- Hf$_2$S$_6$Sn, neutral vacant S site (next to 3 Hf) in a sheet, 27-atom cell: r2SCAN calculated widest gap near the Fermi level 1.483 eV, calculated gap between filled and empty levels 0.000 eV
- NbO$_5$Ta [No. 6], neutral vacant O site (next to 2 Ta), 28-atom cell: HSE06 (remark: doubtful: the moment doesn't fit the electron count, so bands are partly filled on this k-mesh) calculated widest gap near the Fermi level 3.121 eV, calculated gap between filled and empty levels 0.000 eV, net spin moment of the cell 0.750 μB, largest spin moment on one atom 0.090 μB
- alpha-Si3N4 [P31c], Ga substituting for Si (site 2 of 2), 1 in 12: LDA calculated widest gap near the Fermi level 4.455 eV, calculated gap between filled and empty levels 0.000 eV [experimental value: undoped Si3N4 (P31c): optical gap = 5.6 eV (powder, diffuse reflectance edge)]
- In2S2Se [C2]: MS2 calculated widest gap near the Fermi level 0.529 eV, calculated gap between filled and empty levels 0.529 eV
- O$_4$SiSn [No. 65], neutral Sn-on-Si antisite, 24-atom cell: PBE0 calculated widest gap near the Fermi level 4.602 eV, calculated gap between filled and empty levels 4.602 eV
- AlAsGa$_2$InP$_3$ [No. 6], neutral vacant Ga site (next to 4 P), 32-atom cell: PBEsol (remark: doubtful) calculated widest gap near the Fermi level 1.035 eV
- BN [Cmc21], Si substituting for N, under +1.6% of biaxial strain in the (11-20) plane, 1 in 16: PBEsol calculated widest gap near the Fermi level 2.706 eV, calculated gap between filled and empty levels 0.000 eV [experimental value: undoped BN (phase not stated): band gap = 6.4 eV (300 K, indirect)]
- beta-germanium nitride [No. 176]: LDA calculated widest gap near the Fermi level 1.925 eV, calculated gap between filled and empty levels 1.925 eV
- KO3Cl phase II [R3m], Rb substituting for K, 1 in 7: HSE06@PBE calculated widest gap near the Fermi level 6.686 eV, calculated gap between filled and empty levels 6.686 eV [experimental value: undoped KO3Cl (P21/m): band gap = 8.0 eV (reflection and photoemission yield spectra)]
- BiSbTe3, sheet: r2SCAN calculated widest gap near the Fermi level 1.027 eV, calculated gap between filled and empty levels 1.027 eV
- rutile titanium dioxide, Ag replacing Ti, 1 in 16: HSE06 calculated widest gap near the Fermi level 1.517 eV, calculated gap between filled and empty levels 1.319 eV, net spin moment of the cell 1 μB, largest spin moment on one atom 0.371 μB [experimental value: undoped TiO2 (rutile, P42/mnm): band gap = 3.0 eV (direct)]
- CPbSiTe, neutral Te-on-Pb antisite in a sheet, 36-atom cell: SCAN calculated widest gap near the Fermi level 0.829 eV, calculated gap between filled and empty levels 0.000 eV
- Al$_2$AsP [No. 115], Ge replacing P, 25% Ge: PBEsol calculated widest gap near the Fermi level 1.002 eV, calculated gap between filled and empty levels 0.000 eV
- ScAlN2 [P4/mmm]: HSE06 calculated widest gap near the Fermi level 1.810 eV, calculated gap between filled and empty levels 1.810 eV
- GeO$_8$Si$_3$ [No. 5], neutral vacant Si site (site 2 of 2), 24-atom cell: PBE0@PBE (remark: doubtful) calculated widest gap near the Fermi level 3.180 eV
- BaLi$_2$O$_7$Ta$_2$ [No. 139], neutral vacant Li site, 24-atom cell: PBEsol calculated widest gap near the Fermi level 2.162 eV, calculated gap between filled and empty levels 0.000 eV